Calculated properties

- Cd2OF2 [P-4m2]: rev-vdW-DF2 volume 14.7 Å³ per atom
- monoclinic Li₂BiInS₄ [P2/m]: DFT (r2SCAN) volume 20.2 Å³ per atom
- cubic Ra₃Ir₄Ge₄ [I-43m]: DFT (r2SCAN) volume 23.0 Å³ per atom
- trigonal GaSnSbO₆ [P312]: hybrid DFT (HSE06) volume 11.0 Å³ per atom
- Na4SnW3O12 [Cc]: r²SCAN+rVV10 volume 14.9 Å³ per atom
- CsHgBr3 [P3121]: r²SCAN+rVV10 volume 35.9 Å³ per atom; vs experimental value: CsHgBr3 (P32): volume = 37.04 Å³/atom (296 K, diffraction)
- orthorhombic ThAlH [Cmcm]: r²SCAN+rVV10 volume 18.0 Å³ per atom
- cubic Ba₂BiGaO₆ [Fm-3m]: DFT (r2SCAN) volume 13.9 Å³ per atom
- rhombohedral RbTaO₃ [R3m]: DFT (r2SCAN) volume 13.3 Å³ per atom; vs experimental value: RbTaO3 (C2/m): volume = 16.53 Å³/atom (diffraction)
- tetragonal Ba₂Po₅Te [P4/mmm]: DFT (r2SCAN) volume 41.8 Å³ per atom
- tetragonal NaMn₂SbSe [I4mm]: r²SCAN+rVV10 volume 24.7 Å³ per atom
- tetragonal Sr₂TiGe₂O₈ [P4bm]: DFT (r2SCAN) volume 14.8 Å³ per atom
- hexagonal Ti₃FeBe₃Si₂ [P-62m], spin polarization neglected: DFT (r2SCAN) volume 12.3 Å³ per atom
- AuCN [P6mm]: r²SCAN+D4 volume 16.6 Å³ per atom
- cubic perovskite BaBiO₃: r²SCAN+rVV10 volume 16.5 Å³ per atom; vs experimental value: BaBiO3 (C2/m): volume = 16.42 Å³/atom (diffraction)
- tetragonal Sc₂CuGa [P4/mmm]: DFT (r2SCAN) volume 17.9 Å³ per atom
- trigonal Ti₇C₃O₅ [P3m1]: r²SCAN+rVV10 volume 10.3 Å³ per atom
- monoclinic Bi₂AlReO₈ [Pm]: DFT (r2SCAN) volume 16.3 Å³ per atom
- rhombohedral RbPbBr₃ [R-3]: r²SCAN+rVV10 volume 40.1 Å³ per atom
- orthorhombic La₂IO₆Cl [P2₁2₁2]: DFT (r2SCAN) volume 16.5 Å³ per atom
- cubic U₄NiGa₁₂ [Im-3m]: DFT (r2SCAN) volume 18.5 Å³ per atom
- KNi2As [P63/mmc]: DFT (r2SCAN) volume 20.4 Å³ per atom
- cubic CaHf₇As₈ [Fm-3m]: DFT (r2SCAN) volume 20.2 Å³ per atom
- tetragonal Cs₂In₃ [I4/mmm]: DFT (r2SCAN) volume 40.7 Å³ per atom; vs experimental value: Cs2In3 (I-4m2): volume = 39.42 Å³/atom (diffraction)
- cubic Cu₃ZrSe₄ [P-43m]: DFT-PBEsol volume 22.1 Å³ per atom
- pseudowollastonite-type BaGeO₃ [C2/c]: r²SCAN+rVV10 volume 18.0 Å³ per atom
- orthorhombic Ca₂C [Pnma]: DFT (r2SCAN) volume 19.1 Å³ per atom
- monoclinic SrBe(CO₃)₂ [C2]: r²SCAN+rVV10 volume 10.7 Å³ per atom
- rhombohedral Lu₂PBr [R-3m]: DFT (r2SCAN) volume 23.0 Å³ per atom
- trigonal CsKTeO₃ [P-3m1]: DFT (r2SCAN) volume 22.6 Å³ per atom
- tetragonal KIr₂B₂ [I4/mmm]: DFT (r2SCAN) volume 18.2 Å³ per atom
- tetragonal Sr₂Au [I4/mmm]: DFT-PBE volume 36.4 Å³ per atom